DFT results

At the r2SCAN+D3(BJ) level, HfZr2S6 (P-3m1) (applied [1-100]–[11-20] shear of +0.75%) (remark: doubtful) shows a mean electron effective mass of 0.67 m_e.

According to PBE+D3(BJ), ordered GaTe0.25Se0.75 (P2/m) has a hole mass (harmonic mean over directions) of 0.183 m_e.

According to PBE0@PBE, ordered Ga1.5Al0.5O3 (Cm) (4 GPa) has a calculated band gap of 5.14 eV. In the lab, Ga1.5Al0.5O3 (alloy, monoclinic beta, C2/m) shows a band gap of 5.15 eV (film, XPS energy loss onset).

According to DFT (PBE), ZrO2 (P42/nmc) ((001) plane strained biaxially by +1.5%) has a volume of 11.8 Å³/atom. In experiments on unstrained ZrO2 (P42/nmc), the volume is 11.16 Å³/atom (diffraction).

At the GLLB-SC level, SnC (P63mc) shows a calculated smallest direct gap of 1.286 eV.

According to PET-OMat-S (machine-learned potential), LiSnBi (F-43m) has a lowest optical phonon at the zone centre (negative if imaginary) of 90.67 cm⁻¹.

According to WC, Sc2InGaN4 (Pmmm) has a calculated band gap of 0.27 eV.

According to DFT (r2SCAN), NaInW2O8 (P2/c) (100% unlike-species pairs, P2/c ordering) has a calculated band gap of 3.60 eV.

At the GFN1-xTB (tight binding) level, SnSi5 (P3m1) (remark: without LO-TO splitting) shows a highest zone-center phonon frequency of 467 cm-1.

At the DFT (PBEsol) level, MgTiO3 (C2/m) ((001) plane strained biaxially by +1.5%) shows a longest distance from O to its first shell of neighbours of 2.337 Å and a strain normal to the (001) plane of -1.249 %.

According to PBE+SOC, HfTiMoN3 (I4mm) has a calculated band gap of 0.00 eV.

According to PET-MAD-S 1.6 (machine-learned potential), TaNb6C7 (R-3m) (uniaxial strain ε = +1% along [11-20]) has a volume of 11.4 Å³/atom.

According to TPSS, ordered W0.5Mo0.5S2 (P-6m2) has a calculated band gap of 0.80 eV. As measured, W0.5Mo0.5S2 (alloy, P63/mmc) has a band gap of 1.4 eV (photoluminescence at ambient conditions).

At the DFT (PBE) level, BaAl2SnO6 (P4/mmm) shows a lattice constant a of 3.855 Å, a lattice constant c of 7.487 Å, a density of 6.058 g/cm³ and a mean distance to the nearest neighbour of 2.035 Å.

According to DFT (PBEsol), ordered Ga0.6Al0.4P (R3m) has a hole mass (harmonic mean over directions) of 0.260 m_e.

According to DFT (LDA), Sc5InN6 (C2/m) has a calculated band gap of 0.59 eV.

According to PET-OMAD-S (machine-learned potential), a 2D form of WS2 (ε_biax = +3% in plane) has an energy relative to the unstrained cell of 28.59 meV/atom and a mean in-plane stress, positive in tension of 5.001 N/m.

At the DFT (r2SCAN) level, GeTiO4 (P312) (-1% biaxial strain in the (0001) plane) shows a calculated band gap of 4.46 eV.

At the PET-OMAD-S (machine-learned potential) level, NaLiSc2S4 (P4/mmm) shows a formation energy of -1.66 eV/atom.

According to DFT (r2SCAN), rock-salt LiCl (Fm-3m) (+2% biaxial strain parallel to (001), zero out-of-plane strain) (remark: doubtful) has a lowest optical phonon at the zone centre (negative if imaginary) of -208.0 cm⁻¹.

According to MACE-MPA-0 (machine-learned potential), CrMoC2 (R-3m) has a volume of 9.3 Å³/atom.

According to GFN1-xTB (tight binding), cooperite (PtS) ((100) plane strained biaxially by +1.5%) has a volume of 18.7 Å³/atom. Experiment gives unstrained PtS (P42/mmc) a volume of 18.36 Å³/atom (diffraction).

At the DFT (PBE) level, rock-salt VC (Fm-3m) shows a density of states within about 0.2 eV of the Fermi level of 0.567 states/eV per atom, a mean Fermi velocity of 4.642 10⁵ m/s, a shear modulus (Hill average) of 216.8 GPa, a Young's modulus (Hill average) of 526.5 GPa, an elastic constant C11 of 649.1 GPa and an elastic constant C12 of 136.3 GPa. As measured, it has a shear modulus of 157 GPa (298 K) and a Young's modulus of 434 GPa (B1).

At the DFT (PBE) level, Cu6PbO5 (I4mm) shows a density of 7.316 g/cm³, a mean distance to the nearest neighbour of 2.048 Å, a lattice constant a of 6.823 Å, a lattice constant c of 6.519 Å and a mean distance from the Cu site to its first shell of neighbours of 2.238 Å.